tetragonal FeZr₂ by SevenNet-0 (machine-learned potential) -> formation enthalpy -0.15 eV atom⁻¹
spinel manganese orthotitanate (Fd3̄m) by PBEsol (remark: not the ground state) -> net magnetization 1.43 μ_B/atom; vs experiment: saturation moment per atom 0.0643 μB (spinel)
(010) monoclinic dicopper tin trisulfide surface, 5.7 Å thick film by SCAN -> ionization potential 5.07 eV; vs experiment: Cu2SnS3 (Cc): ionisation energy 5.18 eV (powder, photoemission yield spectroscopy)
(112̄0) HgSeTeZn surface (R3m), 8.6 Å thick film by HSE06 -> calculated band gap 1.85 eV
FeO₆Pb₂Ru (Fm3̄m) by PBE (remark: not the ground state; doubtful) -> mean density of states in a window of roughly ±0.4 eV centred on EF 0.458 states/eV per atom
(112̄0) K₄P₂Zn surface (R3̄m), 8.4 Å thick film by r2SCAN -> ionization potential 2.82 eV
ordered Ta₀.₅Nb₀.₅N (Pmm2), point defect C_N (next to 2 Nb and 4 Ta), on 1 of 16 sublattice sites by LDA -> substitutional energy 2.31 eV
TiPtSi2 (Pmc21) by PBE -> mean density of states in a window of roughly ±0.2 eV centred on EF 0.446 states/eV per atom
gallium monoarsenide (P3m1), point defect Cuᵢ⁰, 36-atom supercell, Ga-rich conditions by MACE-MPA-0 (machine-learned potential) -> defect formation energy 1.25 eV
NaBi (P4/mmm), (110) surface, 9.7 Å film by PBEsol (remark: doubtful: it includes the strain energy of another functional's geometry) -> γ_surf 0.34 J/m^2
Al₆LuTh (P6̄m2), point defect Heᵢ⁰, 24-atom simulation cell by PBEsol -> mean density of states in a window of roughly ±0.4 eV centred on EF 0.404 states/eV per atom
Ge₂HfO₈Ti (Immm) by PBEsol -> mean clamped-ion dielectric constant 5.312
zeta′-Au₅Sn (R32), point defect Zn_Sn, on 1 of 4 sublattice sites by PBE (remark: doubtful: it includes the strain energy of another functional's geometry) -> substitutional energy -0.13 eV
FeMn (Pm-3m) by LDA -> calculated band gap 0.00 eV
(010) BaIP surface (Cc), 5.1 Å thick film by r2SCAN (remark: doubtful: the cells may differ in a second way, such as a distortion that only some of them made, so their differences needn't come from the stated change) -> ionization potential 4.00 eV
Ca2SnP2Cl2 (Pm) by PET-OMat-S (machine-learned potential) -> formation enthalpy -1.26 eV atom⁻¹
(001) baddeleyite-type titanium(IV) oxide surface, 4.9 Å thick film by PBE (remark: doubtful: it includes the strain energy of another functional's geometry) -> γ_surf 0.49 J/m^2; vs experiment: TiO2 (rutile, P42/mnm): mean surface energy 2.2 J/m² (calorimetry)
ordered Sn₀.₂₅Si₀.₇₅ (Cmcm), point defect Si_Sn⁰, 32-atom simulation cell by HSE06@PBE -> calculated maximum gap around the Fermi energy 0.810 eV, calculated energy gap between occupied and unoccupied states 0.810 eV
fcc copper, point defect V_Cu⁰, 27-atom simulation cell by LDA -> mean density of states in a window of roughly ±0.4 eV centred on EF 0.277 states/eV per atom
In3GaN4 (P-43m), Pb substituting for In, 1 in 12 by PET-MAD-S 1.6 (machine-learned potential) -> substitutional energy 1.61 eV
MgNSe₃, two-dimensional crystal by PBEsol -> ionization potential 5.40 eV
HfZr2N3 (I4/mmm), (001) surface, 13.8 Å film by PBE -> γ_surf 1.47 J/m^2
GeSe, sheet by PBE -> ionization potential 4.29 eV
lithium niobite (Cmcm), ε_biaxial = -1%, strain plane (112̄0) by PBEsol -> a 2.903 Å, b-axis lattice constant 4.958 Å, cell length c 10.29 Å
Co₃Ir (Imm2) by MACE-MPA-0 (machine-learned potential) -> mixing energy relative to Co and Ir in the P63/mmc structure 2.427 meV/atom
HfTaNbC3 (I4mm) by r2SCAN -> volume per atom 11.6 Å³ per atom
OsPZr (P31m), point defect Se_P (next to 6 Os and 3 Zr), on 1 of 9 sublattice sites by RPBE (remark: doubtful: the average over energy may be far from the value at the Fermi level itself, and can even change the other way) -> mean density of states in a window of roughly ±0.4 eV centred on EF 0.456 states/eV per atom
NbS₄W (Pm), two-dimensional crystal, 1 ML by optB88-vdW (remark: doubtful: it includes the strain energy of another functional's geometry) -> formation enthalpy -1.00 eV atom⁻¹
Hf2ZrTi3N6 (P2/m) by rSCAN -> mean density of states in a window of roughly ±0.4 eV centred on EF 0.422 states/eV per atom
(112̄0) PtTe surface (R3̄m), 4.0 Å thick film by vdW-DF-C09 -> work function φ 4.64 eV
Cl₃PY₂ (P4/mmm) by revPBE (remark: doubtful) -> mean density of states in a window of roughly ±0.4 eV centred on EF 0.227 states/eV per atom
Ti2CSi (P21/m), (100) surface, 4.7 Å film by PET-OMAD-S (machine-learned potential) -> γ_surf 1.59 J/m^2